Computed values

ZrMoN2 (P-3m1), at 5 GPa by LDA => volume 10.5 Å³/atom
Ti3Co3Ge2Si (P-62m), (0001) in-plane biaxial strain of -4.5% by MACE-MPA-0 (machine-learned potential) => volume 13.0 Å³/atom
Mo4AlS8 (F-43m) by GGA-PBEsol => volume 17.4 Å³/atom [experimental value: volume 17.65 Å³/atom (diffraction)]
InGa3N4 (P3m1) by PET-MAD-S 1.6 (machine-learned potential) => volume 12.4 Å³/atom
HfCrN2 (P-6m2) by GGA-PBEsol => volume 9.8 Å³/atom
CuAu-ordered Ga2PAs (P-4m2) by GGA-PBEsol => volume 21.3 Å³/atom
HfTi3Si4 (Pmmm), (010) in-plane biaxial strain of +0.5% by PET-MAD-S 1.6 (machine-learned potential) => volume 15.2 Å³/atom
BaSrTi2O6 (Amm2), (010) in-plane biaxial strain of +1% by GGA-PBEsol => volume 12.5 Å³/atom
Co4GaGe3 (R3) by GGA-PBEsol => volume 11.9 Å³/atom
Cs2AgTaS4 (Fddd), -1.5% uniaxial strain along [100] by GGA-PBEsol => volume 31.3 Å³/atom [experimental value: unstrained Cs2AgTaS4 (Fddd): volume 32.40 Å³/atom (diffraction)]
CdMgF4 (Cmmm) by PET-MAD-S 1.6 (machine-learned potential) => volume 13.0 Å³/atom
Ga2NAs (P3m1) by GGA-PBE => volume 17.4 Å³/atom
Ta3WC4 (C2/m), C2/m ordering, 46% unlike pairs by SevenNet-l3i5 (machine-learned potential) => volume 11.1 Å³/atom
Be3AlPBi2 (P-6m2) by SevenNet-0 (machine-learned potential) => volume 19.9 Å³/atom
Ru2GeSi (P2_1), at 3 GPa by PET-OMAD-S (machine-learned potential) => volume 13.3 Å³/atom
Tl3NSe3 (R3m) by SevenNet-l3i5 (machine-learned potential) => volume 27.2 Å³/atom
ReNiP (F-43m) by GGA-PBEsol => volume 13.5 Å³/atom
HfVO4 (Cmmm), +1.5% uniaxial strain along [001] by PET-OMat-S (machine-learned potential) => volume 11.6 Å³/atom
MgLu2O4 (I4/mmm) by GGA-PBEsol => volume 11.4 Å³/atom
Hf2TaNbC4 (P2/m) by PET-MAD-S 1.6 (machine-learned potential) => volume 11.7 Å³/atom
GaAs (P6_3/mmc) by GFN1-xTB (tight binding) => volume 19.8 Å³/atom [experimental value: GaAs (F-43m): volume 22.59 Å³/atom (diffraction)]
Ga-II (I-43d) by GGA-PBEsol => volume 17.5 Å³/atom [experimental value: Ga (Cmcm): volume 18.63 Å³/atom (220 K, diffraction)]
GeSe2 (P-3m1) by optB88-vdW => volume 24.0 Å³/atom
La2AuCuSe4 (Pma2), (001) in-plane biaxial strain of -1.2% by MACE-MPA-0 (machine-learned potential) => volume 24.9 Å³/atom
Ru9Pt (P-6m2), (10-10) in-plane biaxial strain of -0.5% by r²SCAN => volume 13.6 Å³/atom
epsilon-ZrH2 by MACE-MPA-0 (machine-learned potential) (remark: doubtful: it relaxed to a cell whose proportions differ from the given one's by over 8%) => volume 9.3 Å³/atom [experimental value: volume 9.13 Å³/atom (diffraction)]
SnGeO4 (Cmmm), (001) in-plane biaxial strain of +1% by PET-MAD-S 1.6 (machine-learned potential) => volume 10.8 Å³/atom
HfZrNi2Sn2 (R3m), (11-20) in-plane biaxial strain of +4.5% by MACE-MPA-0 (machine-learned potential) => volume 20.1 Å³/atom
NbMoN2 (P-6m2) by RPBE => volume 10.7 Å³/atom
CsRbCl8 (Pc), (100) in-plane biaxial strain of -0.75% by GGA-PBE (remark: doubtful) => volume 34.0 Å³/atom
Rb2ScAgBr6 (Fm-3m) by PET-OMat-S (machine-learned potential) => volume 33.8 Å³/atom
VOF (R-3m) by GGA-PBEsol => volume 9.5 Å³/atom